Calculated properties

We ran r2SCAN+U on BaYMn2O6 (C2/m) and found that its bulk modulus B is 166 GPa. We ran r²SCAN on CaAgIn3 (P21/m) and found that its L* value is 86, its redness (a*) is -1, its yellowness (b*) is 0.00 and its C* (CIELAB color) is 1. We ran r²SCAN on K₂Pd(SO₄)₂ (P1̄, no. 2) and found that its E_form is -1.63 eV atom⁻¹. When BiIn₂Se₄ (I4/m, no. 87) is calculated with r2SCAN+rVV10, the shortest In–Se bond length is 2.62 Å and the shortest Bi–Se bond length is 2.96 Å. When Dy₂Cu(SO₄)₂(TeO₃)₂ (P1̄, no. 2) is calculated with r²SCAN, the bulk modulus B is 60 GPa. We ran r2SCAN + SOC on LiSr2CuN2 (P42/mnm) and found that its VB spin splitting is 0.00 meV, its coefficient α of the SOC-induced valence-band spin splitting is 0.00 eV Å, its SOC-induced conduction-band spin splitting is 0.00 meV and its k-linear conduction-band spin-splitting coefficient is 0.00 eV Å. When Zr₂Ru₃Ga₂ (C2/m, no. 12) is calculated with r²SCAN, the worst-axis resistivity scaling figure of merit ρ0 × λ is 28.9 ×10⁻¹⁶ Ω m². When Zr₂RhGe (Pmc2₁, no. 26) is calculated with r²SCAN, the n(Ge 4p) per atom summed over filled states is 3.1 and the normalized first moment of the occupied Ge 4p projected density of states about EF is -3.20 eV. We ran r²SCAN on CsRbCdGe (Amm2, no. 38) and found that its n(Ge 4s) per atom summed over filled states is 1.8, its normalized first moment of the occupied Ge 4s projected density of states about the VBM is -7.32 eV, its n(Ge 4p) per atom summed over filled states is 4.0 and its normalized first moment of the occupied Ge 4p projected density of states about the VBM is -1.07 eV. When MnPd₁₁ (Immm, no. 71) is calculated with r²SCAN, the elastic shear modulus is 60.8 GPa, the E is 164 GPa, the Poisson's ratio σ is 0.35, the volumetric mass density is 11.4 g/cm3, the incompressibility K is 177 GPa and the A^U is 0.94. When Mg6NiFeO8 (Pmmm) is calculated with r2SCAN+U, the electron band mass is 2.60 m0. We ran r²SCAN on CaYAgSe₃ (Cmcm, no. 63) and found that its shortest Ag–Se bond length is 2.59 Å, its shortest Y–Se bond length is 2.89 Å and its shortest Ca–Se bond length is 2.97 Å. We ran r²SCAN on MgIn₂ (Immm, no. 71) and found that its Re(ε) at 633 nm is -42 and its imaginary part of the dielectric constant at a wavelength of 633 nm is 22. We ran GW (G0W0 from r2SCAN) on Bi₂Ge₃Te₆ (R3̄m, no. 166) and found that its theoretical E_gap is 0.92 eV. Experimentally, Bi2Ge3Te6 (R-3m) has a band gap of 0.24 eV (0 K, intrinsic conductivity against temperature). When YPd₂Ga₂ (I4/mmm, no. 139) is calculated with r²SCAN, the E_form is -0.76 eV atom⁻¹. We ran r2SCAN+U on NaLi₂UCl₆ (R3, no. 146) and found that its conduction-band effective mass along c is 42 m0. We ran r²SCAN on CsYCuCl₅ (C2/c, no. 15) and found that its band gap Eg neglecting spin-orbit coupling (r2SCAN) is 2.44 eV. We ran r²SCAN on CoAl₃ (C2/m, no. 12) and found that its avg. Bader vol. (Co) is 30.4 Å³ and its avg. Bader vol. (Al) is 8.9 Å³. We ran r2SCAN+rVV10 on SrPdSb₂ (Cmcm, no. 63) and found that its bulk modulus B is 65 GPa. We ran r2SCAN+rVV10 on C₃H₇FeN₂O₂S (P1̄, no. 2) and found that its mean atoms-in-molecules (AIM) charge on Fe is 1.01 e, its mean atoms-in-molecules (AIM) charge on C is -0.01 e, its mean atoms-in-molecules (AIM) charge on O is -0.44 e, its mean atoms-in-molecules (AIM) charge on N is 0.03 e, its mean atoms-in-molecules (AIM) charge on H is 0.02 e and its mean atoms-in-molecules (AIM) charge on S is -0.32 e. We ran r²SCAN on BaZrZn₄ (P6/mmm, no. 191) and found that its ratio of absorption cross-section to particle volume for a small sphere suspended in water at wavelengths of 400 to 700 nm is 20 μm²/μm³ and its ratio of absorption cross-section to particle volume for a small sphere suspended in water at wavelengths of 700 to 1350 nm is 6.1 μm²/μm³. We ran r²SCAN on Ba₃WO₆ (tribarium tungstate) (R3̄, no. 148) and found that its C15 is 6.4 GPa. We ran r2SCAN+rVV10 on Sr₂BiSbS₅ (Cmc2₁, no. 36) and found that its convex hull distance ΔE_hull is 102 meV per atom, its cohesive energy of the solid is 3.98 eV atom⁻¹, its volumetric mass density is 4.77 g/cm3 and its DFT+SOC formation energy is -1.202 eV atom⁻¹. When CaCdAsH (R3̄m, no. 166) is calculated with r²SCAN, the mean atoms-in-molecules (AIM) charge on Ca is 1.49 e, the mean atoms-in-molecules (AIM) charge on Cd is 0.43 e, the mean atoms-in-molecules (AIM) charge on As is -1.34 e and the mean atoms-in-molecules (AIM) charge on H is -0.58 e. When C₁₆H₁₄Cl₃N₃O (P1̄, no. 2) is calculated with r2SCAN+rVV10, the theoretical E_gap is 2.27 eV. We ran r2SCAN+rVV10 shifted to the HSE06 gap on Tl3TiSb3S8 (R-3m) and found that its n(E ⊥ c) at 589 nm is 2.96 and its refractive index for 589 nm light polarised parallel to the c-axis is 4.30. When NpSnBr₆ (P3̄1c, no. 163) is calculated with r2SCAN+U, the E_form is -1.31 eV atom⁻¹. When Ba₂Ti₂O₅ (P4/mmm, no. 123) is calculated with r2SCAN+U, the volume scaling exponent of the magnetic moment is 1.92 and the incompressibility K is 125 GPa. When Cu2NiF9 (C2) is calculated with HSE, the theoretical E_gap is 3.22 eV. We ran HSE on GeV(BO3)2 (R-3) and found that its largest sphere-integrated V moment magnitude is 2.32 Bohr magnetons. We ran r²SCAN on MgTi4Co5 (P4/mmm) and found that its shortest Ti–Co bond length is 2.47 Å and its shortest Mg–Co bond length is 2.73 Å. When BaAl₂Ge₂O₈ (C2/c, no. 15) is calculated with r²SCAN, the B/G is 2.55, the longitudinal sound velocity is 5.58 km s⁻¹, the vt is 2.83 km s⁻¹, the mean acoustic wave velocity is 3.17 km s⁻¹, the Debye temperature is 381 K and the theoretical minimum κL is 1.0 W/m·K.